{"compound": "AlB2-type CrB₂", "method": "PBE0", "rigidity modulus μ of the isotropic aggregate [GPa]": 215, "polycrystalline elastic modulus E [GPa]": 498, "isotropic transverse contraction ratio": 0.160, "elastic stiffness c11 [GPa]": 662, "elastic stiffness c12 [GPa]": 112, "elastic stiffness c13 [GPa]": 78.9, "experiment": "shear modulus 175 GPa (single crystal, 300 K, rectangular parallelepiped resonance), Young's modulus 540 GPa, Poisson's ratio 0.206 (single crystal, 300 K, rectangular parallelepiped resonance), C11 583.7 GPa (single crystal, 300 K, rectangular parallelepiped resonance), C12 117.3 GPa (single crystal, 300 K, rectangular parallelepiped resonance), C13 119.7 GPa (single crystal, 300 K, rectangular parallelepiped resonance)"}
{"compound": "CsCl-type TiRu", "method": "OFR2", "ΔE_f [eV/atom]": -0.79, "experiment": "formation enthalpy -154 kJ/mol (by calorimetry)"}
{"compound": "potassium antimonide KSb", "space_group": "P2₁/c", "method": "optB86b-vdW", "ΔE_f [eV/atom]": -0.48, "experiment": "formation enthalpy -82.42 kJ/mol (298.15 K, National Bureau of Standards selected value)"}
{"compound": "half-Heusler LaPdBi", "method": "SCAN", "volume per atom [Å³ per atom]": 27.2}
{"compound": "α-BiB₃O₆", "space_group": "C2", "method": "r2SCAN+rVV10", "rigidity modulus μ of the isotropic aggregate [GPa]": 38.0, "polycrystalline elastic modulus E [GPa]": 92.8, "isotropic transverse contraction ratio": 0.221, "elastic stiffness c11 [GPa]": 246, "elastic stiffness c12 [GPa]": 66.6, "elastic stiffness c13 [GPa]": 71.3}
{"compound": "CrP4", "space_group": "C2/c", "method": "LAK", "magnetization M [μB/atom]": 0.40}
{"compound": "Rb₅Li₆B₁₁O₂₂", "space_group": "C2", "method": "RPBE", "theoretical band gap [eV]": 4.35}
{"compound": "face-centered cubic Pd", "method": "DFT-LDA", "m_spin(Pd) [μB]": 0.00}
{"compound": "Cu2ZnGeSe4", "space_group": "I-4", "method": "rVV10", "volume per atom [Å³ per atom]": 23.1, "experiment": "Cu2ZnGeSe4 (I-42m): volume 21.73 Å³/atom (diffraction)"}
{"compound": "rock salt RbI", "space_group": "Fm3̄m", "method": "rev-vdW-DF2", "K_0 [GPa]": 12, "experiment": "bulk modulus 10.48 GPa (rocksalt, 298 K, isothermal, from compiled elastic constants)"}
{"compound": "Li₂EuGeS₄", "space_group": "I4̄2m", "method": "revPBE+D3", "remark": "in its own antiferromagnetic order", "magnetization M [μB/atom]": 0.00}
{"compound": "greenockite (CdS)", "method": "revPBE", "elastic stiffness c33 [GPa]": 80.2, "elastic stiffness c44 [GPa]": 15.1, "elastic stiffness c66 [GPa]": 16.7, "experiment": "C33 93.8 GPa (wurtzite, 300 K), C44 14.89 GPa (hexagonal (6mm), single crystal), C66 16.3 GPa (300 K)"}